Crystal, Space group, Case, Theory, Remark, Result, observed
AuSbS2, P-1, "neutral v_S defect (2-fold site), 32-atom cell", HSE, -, theoretical widest gap near the Fermi level 1.509 eV; theoretical gap between filled and empty levels 1.509 eV, -
TaKO3, Cmmm, "neutral v_O defect (site 2 of 3), 40-atom cell", GGA-PBEsol, "doubtful: the moment doesn't fit the electron count, so bands are partly filled on this k-mesh", theoretical widest gap near the Fermi level 2.283 eV; theoretical gap between filled and empty levels 0.000 eV, undoped TaKO3 (perovskite): band gap 3.5 eV (indirect)
ZnWO4, P2/c, -, B1WC, -, theoretical widest gap near the Fermi level 4.261 eV; theoretical gap between filled and empty levels 4.261 eV, -
Ga3In5P6Sb2, Fmm2, "neutral v_In defect (next to 4 P), 32-atom cell", GGA-PBEsol, -, theoretical widest gap near the Fermi level 0.340 eV; theoretical gap between filled and empty levels 0.000 eV, -
β-Ge3N4, P63/m, "Mn substituting for Ge, 1 in 18", GGA-PBEsol, doubtful, theoretical widest gap near the Fermi level 0.340 eV, -
TiMnF6, R-3, "neutral Ti_i defect, 32-atom cell", r2SCAN+rVV10, -, theoretical widest gap near the Fermi level 0.989 eV; theoretical gap between filled and empty levels 0.019 eV, -
SnCs2Br4I2, I4/mmm, -, HSE, -, theoretical widest gap near the Fermi level 2.075 eV; theoretical gap between filled and empty levels 1.750 eV, "SnCs2Br4I2 (alloy, Fm-3m): band gap 1.63 eV (film, from diffuse reflectance spectra)"
In2ZnSiO6, R-3, "Cd_Zn defect, 1 in 4", OFR2, -, theoretical widest gap near the Fermi level 1.619 eV; theoretical gap between filled and empty levels 1.619 eV, -
BeAs2, C2/c, -, GW (G₀W₀@PBE), -, theoretical widest gap near the Fermi level 0.929 eV; theoretical gap between filled and empty levels 0.929 eV, -
MgRb2Cl2Br2, I4/mmm, -, B3PW91, -, theoretical widest gap near the Fermi level 5.994 eV; theoretical gap between filled and empty levels 5.994 eV, -
Ag2CdGeS4, Pna21, "Zn substituting for Cd, 1 in 4", revPBE0, -, theoretical widest gap near the Fermi level 2.840 eV; theoretical gap between filled and empty levels 2.840 eV, "undoped Ag2CdGeS4 (orthorhombic, Pna2_1, Pna21): band gap 2.32 eV"
CdI2-type SiS2, P-3m1, -, LDA, -, theoretical widest gap near the Fermi level 1.182 eV; theoretical gap between filled and empty levels 1.182 eV, -
Mg3V2O8, Cmce, "Se substituting for Mg (site 2 of 2), 1 in 6", HISS, -, theoretical widest gap near the Fermi level 2.669 eV; theoretical gap between filled and empty levels 2.669 eV, "undoped Mg3V2O8 (Cmce): optical gap 3.85 eV (fundamental absorption boundary, optical absorption)"
ZnCaBaP2, Cmc21, -, HSE, -, theoretical widest gap near the Fermi level 1.294 eV; theoretical gap between filled and empty levels 1.294 eV, -
NiCs2P2S6, P21/c, -, DSH, -, theoretical widest gap near the Fermi level 4.745 eV; theoretical gap between filled and empty levels 4.745 eV; largest spin moment on one atom 1.808 μB, -
Al3PAs2, Pm, "C_P defect (site 1 of 2), 1 in 8", LDA, -, theoretical widest gap near the Fermi level 1.311 eV; theoretical gap between filled and empty levels 0.000 eV, -
W2MoSe2Te4, P-6m2, -, HSE, -, theoretical widest gap near the Fermi level 0.373 eV; theoretical gap between filled and empty levels 0.373 eV, -
zinc-blende CdSe, F-43m, -, mBEEF, -, theoretical widest gap near the Fermi level 1.254 eV; theoretical gap between filled and empty levels 1.254 eV, "band gap 1.7 eV (zincblende, 300 K)"
ZnCa2O3, Cmc21, "S_O defect (4-fold site), 1 in 24", DD-PBE0, -, theoretical widest gap near the Fermi level 4.585 eV; theoretical gap between filled and empty levels 4.585 eV, -
Ge5Si, P31m, "Ga_Si defect, 1 in 6", HSE, -, theoretical widest gap near the Fermi level 0.453 eV; theoretical gap between filled and empty levels 0.000 eV, -
NiBa3O4, R-3c, "Rb_Ba defect, 1 in 12", RS-DDH, doubtful, theoretical widest gap near the Fermi level 1.797 eV, -
Ag3PS4, Pmn21, -, r2SCAN+D3(BJ)-ATM, -, theoretical widest gap near the Fermi level 1.633 eV; theoretical gap between filled and empty levels 1.633 eV, "optical gap 2.43 eV (at room temperature, by diffuse reflectance)"
orthorhombic GeS, -, "Sb_Ge defect, 1 in 16", rVV10, -, theoretical widest gap near the Fermi level 0.818 eV; theoretical gap between filled and empty levels 0.000 eV, "undoped GeS (orthorhombic, Pnma): band gap 1.8 eV"
Dion–Jacobson layered perovskite Nb2BiCsO7, -, "P_O defect (site 4 of 4), 1 in 28", HSE, -, theoretical widest gap near the Fermi level 1.386 eV; theoretical gap between filled and empty levels 1.386 eV; net spin moment of the cell 1 μB; largest spin moment on one atom 0.431 μB, -